Calculated properties

RuFeTe4 (space group P2/m, no. 10) was studied in HSE06 + spin-orbit coupling, where its 600 K intrinsic carrier concentration equals 7.4e+15 cm^-3 and its 900 K intrinsic carrier concentration equals 3.8e+17 cm^-3. Within DFT (r2SCAN), ZnLaSr (space group I4mm, no. 107) is found to have a volume of 34.3 Å^3/atom. Within DFT (r2SCAN), Rb2B12H12 (space group Fm-3, no. 202) (at 300 K) is found to have a thermal-conductivity-weighted median phonon lifetime of 6.1 ps. Within DFT (r2SCAN), ZnPtCaGe2 (space group I-4m2, no. 119) is found to have a (V_xx − V_yy)/V_zz at the Ge site of 0.24. Within r²SCAN+rVV10, AlInP2(112) (P-4m2) [zincblende (110)] on top of SiGe(110) (F-43m), coincidence cell 2 (remark: not checked against measurements) is found to have a conduction band offset of the film with respect to the substrate of 0.28 eV. Within r²SCAN0, TiAl3-type Pt3V is found to have a formation energy of -0.68 eV/atom. In experiments on it, the formation enthalpy is -110 kJ/mol (direct synthesis calorimetry at 1473 K). Within r²SCAN + spin-orbit coupling, Al5PtCo4 (space group P4/mmm, no. 123) is found to have an anisotropy constant K of 0.058 MJ/m³ and an E_MCA of 0.011 meV per magnetic atom. GdLa3O (space group Pm-3m, no. 221) was studied in r²SCAN+rVV10, where its lowest-energy plasmon equals 10.59 eV. Within r²SCAN+rVV10 with HSE06 band edges, CdSnP2(101) (I-42d) on top of AgAlSe2(101) (I-42d) (remark: this method missed its lab check) is found to have a valence band offset of the film with respect to the substrate of 0.39 eV and a conduction band offset of the film with respect to the substrate of -0.73 eV. The Mössbauer hyperfine parameters of 197Au in Au2NiY8 (space group C2/m, no. 12) was studied in DFT (r2SCAN), where its Mössbauer quadrupole splitting of gold equals -2.43 mm/s, its EFG V_zz (Au) equals -21.8 ×10²¹ V/m² and its (V_xx − V_yy)/V_zz at the Au site equals 0.57. Holes in Sr5Nb4O15 (space group P-3c1) was studied in r²SCAN + spin-orbit coupling (remark: The holes are so heavy that they may hop rather than move in bands, which the calculation assumes), where its thermopower at 900 K for a doping level of 1e+18 cm⁻³ equals 847 μV K⁻¹, its thermopower at 900 K for a doping level of 1e+19 cm⁻³ equals 649 μV K⁻¹, its thermopower at 900 K for a doping level of 1e+20 cm⁻³ equals 450 μV K⁻¹ and its thermopower at 900 K for a doping level of 1e+21 cm⁻³ equals 251 μV K⁻¹. Within r²SCAN+rVV10, the Mössbauer hyperfine parameters of 193Ir in IrAg2NaBr8 (space group P-1, no. 2) is found to have a Mössbauer quadrupole splitting of iridium of -1.62 mm/s, an EFG V_zz (Ir) of -10.4 ×10²¹ V/m² and a (V_xx − V_yy)/V_zz at the Ir site of 0.31. Within hybrid DFT (HSE06), electrons in Bi2Te2O5(TeO3)2 (space group P21/c) is found to have a thermopower at 900 K for a doping level of 1e+18 cm⁻³ of -717 μV K⁻¹, a thermopower at 900 K for a doping level of 1e+19 cm⁻³ of -519 μV K⁻¹, a thermopower at 900 K for a doping level of 1e+20 cm⁻³ of -322 μV K⁻¹ and a thermopower at 900 K for a doping level of 1e+21 cm⁻³ of -134 μV K⁻¹. Within r²SCAN with HSE06 band edges, Cl on O's site in CuNbO3 (space group C2/m) (site 4i at 0.32 0 0.98, in the growth that favours it most) (remark: further charges may be stable) is found to have a defect formation energy at mid-gap of 1.00 eV. Within r²SCAN+rVV10 shifted to the HSE06 gap, NbCoCs2S4 (space group P-1, no. 2) is found to have an optical absorption edge at 10 μm⁻¹ (direct transitions only) of 3.93 eV. Within r²SCAN with independent particles and G0W0's gap, at 589 nm, delafossite CuAlO2 (space group R-3m) (on the r2SCAN structure) is found to have a n of 2.25 and a linear birefringence of 0.375. Within DFT (r2SCAN), Pt4Pd4Ir (space group I4/mmm, no. 139) is found to have an EFG V_zz (Pt) of -1.84 ×10²¹ V/m² and a (V_xx − V_yy)/V_zz at the Pt site of 0.47. Within r²SCAN with HSE06 band edges, a chlorine-for-fluorine substitution in BaSF (space group C2/m, no. 12) (in the growth that favours it most) (remark: further charges may be stable) is found to have a defect formation energy at mid-gap of 1.08 eV. Within DFT (r2SCAN), IrSrO3 (space group C2/c, no. 15) is found to have a modulus of the Ir atomic spin moment with SO coupling of 0.21 μB and a total spin mag. moment incl. SO coupling of 0.44 μB per formula unit. IrAgF5 (space group C2/c, no. 15) was studied in DFT (r2SCAN), where its (V_xx − V_yy)/V_zz at the Ag site equals 0.46, its EFG V_zz (Ir) equals -20.1 ×10²¹ V/m², its (V_xx − V_yy)/V_zz at the Ir site equals 0.35, its magnitude of e²qQ/h at the Ir site equals 397 MHz and its frequency of the uppermost Ir NQR line equals 202 MHz. In2Hg3S6 (space group R3, no. 146) was studied in r²SCAN+rVV10, where its EFG V_zz (Hg) equals -19.8 ×10²¹ V/m², its (V_xx − V_yy)/V_zz at the Hg site equals 0.41, its magnitude of e²qQ/h at the Hg site equals 185 MHz and its frequency of the uppermost Hg NQR line equals 95.2 MHz. Within DFT (r2SCAN), Zn2La4S (space group C2/m, no. 12) is found to have a magnitude of e²qQ/h at the S site of 1.01 MHz and a frequency of the uppermost S NQR line of 0.514 MHz. Within r²SCAN with HSE06 band edges, an iron-for-silicon substitution in orthorhombic BaSiO3 (in the growth that favours it most) is found to have a charge-state +2 formation energy (E_F at the VB maximum) of -1.02 eV, a charge-state +1 formation energy (E_F at the VB maximum) of -0.41 eV and a charge-state 0 formation energy (E_F at the VB maximum) of 1.11 eV. TiCr2Na3Te6 (space group C2/m, no. 12) was studied in r²SCAN + spin-orbit coupling, where its chromium orbital moment m_orb for the [0.35 0 1] spin direction equals 0.033 μB, its titanium orbital moment m_orb for the [0.35 0 1] spin direction equals -0.040 μB, its chromium orbital moment m_orb for the [1 0 −0.03] spin direction equals 0.024 μB and its titanium orbital moment m_orb for the [1 0 −0.03] spin direction equals -0.026 μB. Within HSE06 + spin-orbit coupling, dipotassium rhodizonate (KC3O3) is found to have a σ/τ at zero doping and T = 900 K of 0.00011 ×10¹⁸ per Ω m s. Within GW (G0W0@r²SCAN), AgBiO2 (space group P21/m) is found to have a theoretical smallest direct gap of 3.06 eV, a theoretical band gap with SOC of 2.34 eV and a theoretical lowest direct bandgap including spin-orbit interaction of 2.98 eV. Pd3S(001) (Cmcm)/XeF3(010) (P2_1/c) was studied in r²SCAN+rVV10, where its interface dipole Δ equals -1.58 eV. Within r²SCAN with HSE06 band edges, Nb on Zr's site in K2ZrGe2O7 (space group C2/c) (in the growth that favours it most) is found to have a charge-state +1 formation energy (E_F at the VB maximum) of -3.13 eV, a charge-state 0 formation energy (E_F at the VB maximum) of 1.20 eV, a charge-state -1 formation energy (E_F at the VB maximum) of 6.23 eV, a charge-state -2 formation energy (E_F at the VB maximum) of 11.74 eV and a charge-state -3 formation energy (E_F at the VB maximum) of 16.31 eV. LaCo2As2 (space group P4/nmm) was studied in r²SCAN + spin-orbit coupling, where its anisotropy constant K equals -0.65 MJ/m³ and its E_MCA equals -0.34 meV per magnetic atom. Within DFT (r2SCAN), Ba2CaAu2 (space group P4/mbm) is found to have an EFG V_zz (Au) of -9.34 ×10²¹ V/m², a (V_xx − V_yy)/V_zz at the Au site of 0.42, a magnitude of e²qQ/h at the Au site of 124 MHz and a frequency of the uppermost Au NQR line of 63.6 MHz. Within HSE06 + spin-orbit coupling, holes in Na2(NH3)2B12H12 (space group P-3m1) (remark: The holes are so heavy that they may hop rather than move in bands, which the calculation assumes) is found to have a thermopower at 900 K for a doping level of 1e+18 cm⁻³ of 911 μV K⁻¹, a thermopower at 900 K for a doping level of 1e+19 cm⁻³ of 713 μV K⁻¹, a thermopower at 900 K for a doping level of 1e+20 cm⁻³ of 515 μV K⁻¹ and a thermopower at 900 K for a doping level of 1e+21 cm⁻³ of 317 μV K⁻¹. CuMnHfSe4 (space group Imma) was studied in r²SCAN + spin-orbit coupling, where its Mn orbital magnetic moment (spin quantization axis along c) equals 0.018 μB, its Cu orbital magnetic moment (spin quantization axis along a) equals 0.010 μB, its Mn orbital magnetic moment (spin quantization axis along a) equals 0.017 μB and its Hf orbital magnetic moment (spin quantization axis along a) equals -0.004 μB.